{"compound": "trigonal ZrTaN2", "space_group": "P-3m1", "method": "MACE-MPA-0 (machine-learned potential)", "V/N [A^3/atom]": 11.6}
{"compound": "cubic gold", "space_group": "Fm-3m", "method": "optB88-vdW", "V/N [A^3/atom]": 17.9, "expt.": "volume = 16.88 Å³/atom (293 K, diffraction)"}